DFT results

Task: estimate the LDA result for WMo3Te8 (Pmm2) (+2% uniaxial strain along [100], other dimensions held).
Answer: calculated minimum direct band gap 0.874 eV

Q: What does revTPSS give for ordered Cd0.5Zn0.5Te (R3m) (-3.6% biaxial strain in the (0001) plane, other dimensions held)?
A: The effective mass of electrons is 0.09 m₀.

Task: estimate the PBEsol result for Sr2NbRuO6 (I4/m).
Answer: formation energy per atom -2.5 eV atom⁻¹

Task: estimate the rev-vdW-DF2 result for ordered ReS0.25Te1.75 (Cm) (remark: doubtful).
Answer: formation energy per atom 0.0 eV atom⁻¹

Task: estimate the PET-OMAD-S (machine-learned potential) result for W3S8 (Cmmm).
Answer: V/N 20 A^3/atom

Task: estimate the MS2 result for AgBi2S3Br (P21/m) (+2.4% uniaxial strain along [100]).
Answer: effective mass of electrons 0.28 m₀

Task: estimate the PBEsol result for FePt (R-3m).
Answer: density ρ 15.32 g cm⁻³, average nearest-neighbor distance ⟨dNN⟩ 2.666 Å, a-axis lattice constant 2.692 Å, cell parameter along the c axis 13.00 Å and ⟨dNN⟩ (Fe site, 12-fold coordination) 2.679 Å
When FePt (tetraferroplatinum, tetragonal, P4/mmm) is measured, the density is 15.16 g/cm³.

Task: estimate the r²SCAN result for wolframite-type NiWO4 (-1.2% uniaxial strain along [001]).
Answer: a-axis lattice constant 4.605 Å, cell length b 5.683 Å, cell parameter along the c axis 4.860 Å, density ρ 8.004 g cm⁻³, average nearest-neighbor distance ⟨dNN⟩ 1.879 Å and smallest first-neighbour distance of oxygen 1.811 Å
As measured, NiWO4 (monoclinic wolframite, P2/c) has a = 4.599, b = 5.664 Å (300 K, powder XRD, on the paper's own axes).

Task: estimate the r²SCAN result for PbS (P63mc) (remark: doubtful: it includes the strain energy of another functional's geometry).
Answer: structural energy difference relative to the Cmcm form 40.05 meV/atom

Task: estimate the PBE+D3(BJ) result for a sheet of InS.
Answer: E_vac − E_VBM 6.6 eV

Q: What does PBEsol give for SrCu2O3 (Cmmm) (-3.6% biaxial strain in the (010) plane)?
A: The electronic density of states near the Fermi level (within about 0.2 eV) is 0.330 states/eV per atom, the strain energy is 21.88 meV/atom and the mean in-plane normal stress in the tension-positive convention is -7.441 GPa.

Q: What does PBEsol give for AuAg2Sn3 (Fmm2) (-1% uniaxial strain along [100])?
A: The a-axis lattice constant is 5.489 Å, the cell length b is 9.635 Å, the cell parameter along the c axis is 9.582 Å, the density ρ is 10.08 g cm⁻³, the average nearest-neighbor distance ⟨dNN⟩ is 2.831 Å and the smallest first-neighbour distance of gold is 2.852 Å.

Task: estimate the LAK result for Ca3SbPO8 (R3m) (remark: doubtful: it includes the strain energy of another functional's geometry).
Answer: formation energy per atom -2.7 eV atom⁻¹

Q: What does PBEsol give for ordered Ge0.5Si0.5O2 (Cmmm) (-1.2% uniaxial strain along [100])?
A: The strain energy is 1.981 meV/atom and the uniaxial stress (+ tensile, − compressive) is -6.103 GPa.

Q: What does MACE-MPA-0 (machine-learned potential) give for LuGaAl2O6 (R3)?
A: The Hill shear modulus is 89.59 GPa, the Young's modulus E in the Hill approximation is 232.5 GPa, the elastic stiffness constant C11 is 347.3 GPa, the elastic stiffness constant C12 is 164.4 GPa, the elastic stiffness constant C13 is 107.7 GPa and the elastic stiffness constant C33 is 289.7 GPa.

Task: estimate the SevenNet-l3i5 (machine-learned potential) result for Fe3Ni3AlSb (Amm2).
Answer: minimum optical phonon frequency ω_min at the Γ point (imaginary modes negative) 85.27 cm^-1

Task: estimate the rigid-ion Morse (force field) result for BaTiO3 (Pm) (+0.5% biaxial strain in the (001) plane) (remark: doubtful).
Answer: strain energy 0.407 meV/atom and mean in-plane normal stress in the tension-positive convention 1.024 GPa

Q: What does PBE give for Sn3SSe2 (P-3m1)?
A: The V/N is 27 A^3/atom.

Q: What does MACE-MPA-0 (machine-learned potential) give for TiSi4C5 (R3m)?
A: The bulk modulus B is 197 GPa.

Q: What does PBEsol give for Pb3HfTi2O9 (Pmm2) (remark: without LO-TO splitting)?
A: The maximum zone-center phonon frequency (no LO-TO splitting) is 722 cm^-1.

Task: estimate the PET-OMat-S (machine-learned potential) result for Au4C3 (R-3m) (remark: doubtful: it relaxed to a cell whose proportions differ from the given one's by over 8%; without LO-TO splitting).
Answer: maximum zone-center phonon frequency (no LO-TO splitting) 498 cm^-1

Task: estimate the PBE result for ordered PbS0.25Se0.75 (P4/mmm) (-4.5% uniaxial strain along [001]).
Answer: V/N 28 A^3/atom

Q: What does PBE give for Hf2GeO6 (Immm) (on the lattice of Hf2ZrO6)?
A: The calculated bandgap energy is 0.6 eV.

Q: What does rev-vdW-DF2 give for Ga2AlB3N6 (R3) (at 3 GPa)?
A: The a-axis lattice constant is 4.902 Å, the cell parameter along the c axis is 18.24 Å, the density ρ is 3.712 g cm⁻³ and the average nearest-neighbor distance ⟨dNN⟩ is 1.559 Å.